Formula & Symmetry & Functional & Remark & V/N [Å3/atom] & observed \\
\hline
cubic mercury manganese rhenium oxide Hg₂MnReO₆ & Fm3̄m, no. 225 & GGA-PBE & not the ground state & 12 & - \\
KCl (potassium chloride) & - & r2SCAN meta-GGA & - & 31 & volume = 30.94 Å³/atom (diffraction) \\